In (space group Im-3m), (001) surface, 7.4 Å film; LDA+SOC (remark: doubtful); mean density of states in a window of roughly ±0.2 eV centred on EF 0.357 states/eV per atom
NbTiGe₄(110) surface (space group No. 22), 8.6-Å-thick slab; DFT (PBE); work function φ 4.12 eV
pilsenite (Bi4Te3) (space group R-3m), (11-20) surface, 11.1 Å film; DFT (PBE); E_surf 0.41 J/m^2
MoW₃S₄Se₄ (space group No. 1), neutral vacancy on the selenium sublattice (site 4 of 4), relative to the pure elements, supercell of 24 atoms; rev-vdW-DF2 (remark: doubtful: it includes the strain energy of another functional's geometry); E_f 2.66 eV
breithauptite (NiSb) (space group P63/mmc), (11-20) surface, 7.8 Å film; DFT (PBE); work function φ 4.51 eV
half-Heusler SnInLi (space group No. 216), substitutional lead on the indium site, 1 in every 8 substituted; LAK; mean density of states in a window of roughly ±0.4 eV centred on EF 0.151 states/eV per atom
CuCo(112̄0) surface (space group No. 187), 4.9-Å-thick slab; DFT (PBE); work function φ 3.79 eV
WAlGaO₆ (space group No. 113); DFT (PBE); lattice parameter along the a axis 4.588 Å; cell length c 8.854 Å; density 6.711 g/cm3; mean nearest-neighbour (NN) spacing 1.919 Å; shortest interatomic contact 1.887 Å
Ge₂N₂O(010) surface (space group No. 9), 5.4-Å-thick slab; DFT (PBEsol); EA 4.33 eV
ZnMg₄HgS₄Se₂ (space group No. 8); PET-OMAD-S (machine-learned potential); Voigt–Reuss–Hill shear modulus 16.56 GPa; Hill-averaged Young's modulus 45.16 GPa; highest Γ-point phonon frequency of the simulation cell 353.1 cm⁻¹; formation energy referenced to the Cm phases of HgZn₅S₄Se₂ and HgMg₅S₄Se₂ 10.46 meV atom⁻¹; Poisson's ratio (Voigt–Reuss–Hill average) 0.363; polycrystalline P-wave velocity 4.488 km s⁻¹
NbHfCN (space group No. 156); DFT (PBE) (remark: doubtful: it includes the strain energy of another functional's geometry); formation energy -1.06 eV/atom
orthorhombic InS; r2SCAN+rVV10; theoretical direct band gap 1.958 eV [expt.: smallest direct gap = 2.58 eV (orthorhombic, single crystal, 10 K, optical absorption)]
GaIn₂As₂Sb (space group No. 156); RPBE; mean density of states in a window of roughly ±0.4 eV centred on EF 0.078 states/eV per atom
ZnCdS₂(112̄0) surface (space group No. 156), 3.9-Å-thick slab; DFT (PBEsol); E_surf 0.34 J/m^2
Sc4AlInN6 (space group C2), Si substituting for N (site 1 of 3), 1 in 24; DFT (PBE); net magnetic moment of the simulation cell (spin only) 0.999 Bohr magnetons; maximum spin magnetic moment on a single atom 0.174 Bohr magnetons
HgK₂O₂(100) surface (space group No. 139), 7.8-Å-thick slab; HSE06@PBE; theoretical direct band gap 2.749 eV
wurtzite InSb(101̄0) surface, 8.0-Å-thick slab; DFT (LDA); EA 4.10 eV [expt.: InSb (zincblende, F-43m): electron affinity = 4.59 eV (298 K)]
PdCoFe (space group No. 156); DFT (PBE); net magnetic moment μ 1.57 μB/atom
PdCs₂Cl₆ (space group No. 225); HSE03; theoretical E_gap 2.33 eV
pyrite-type PtP2 (space group Pa-3), (001) surface, 8.6 Å film; DFT (PBE) (remark: doubtful: it includes the strain energy of another functional's geometry); E_surf 1.46 J/m^2
NbBiLi₂O₆ (space group No. 146); DFT (PBE); formation energy -1.90 eV/atom
Ge₂SiC(112̄0) surface (space group No. 160), 7.1-Å-thick slab; DFT (LDA); work function φ 4.74 eV
NiTi₃O₆ (space group No. 146); DFT (PBE); elastic tensor component C13 135.6 GPa; elastic tensor component C33 268.5 GPa; elastic tensor component C44 13.66 GPa; Poisson's ratio (Voigt–Reuss–Hill average) 0.420
Cs5AgSe3 (space group P31m), neutral Cs vacancy (3-fold site), 27-atom cell, from the pure elements; PET-OMat-S (machine-learned potential); E_f 1.53 eV
BaSrF4 (space group R-3m), (11-20) surface, 6.4 Å film; PET-MAD-S 1.6 (machine-learned potential); E_surf 0.57 J/m^2
Ca₂AsCl (space group No. 156), neutral vacancy on the arsenic sublattice, 36 atoms per supercell; HSE06@PBE; theoretical widest band gap in the vicinity of the Fermi level 0.691 eV
CuAu-ordered Ga₂AsSb, substitutional selenium on the antimony site, 1 in every 8 substituted; DFT (r2SCAN); lattice parameter along the a axis 4.170 Å; cell length c 5.911 Å; mean dopant-site bond length (CN = 4) 2.586 Å; relative change in mean atomic volume -0.085 %
monoclinic GaInO₃(100) surface, 12.7-Å-thick slab; DFT (PBE); theoretical direct band gap 1.915 eV [expt.: bulk GaInO3 (β-Ga2O3 type, C2/m): band gap = 3.3 eV (approximate)]
Mo₂WTa(110) surface (space group No. 225), 6.8-Å-thick slab; DFT (PBEsol); work function φ 4.80 eV
Na2HCl, (11-20) film, about 7 Å thick ({110} on the underlying cubic axes), with F for the outermost Cl; DFT (LDA); EA 1.31 eV
Ni₃Ti₅Si₈ (space group No. 6); MACE-MPA-0 (machine-learned potential); mean atomic volume 13.7 Å^3/atom
Li₅NCl₂ (space group No. 166); DFT (r2SCAN); lattice parameter along the a axis 3.623 Å; cell length c 28.56 Å; density 1.835 g/cm3; mean nearest-neighbour (NN) spacing 2.186 Å; shortest interatomic contact 1.905 Å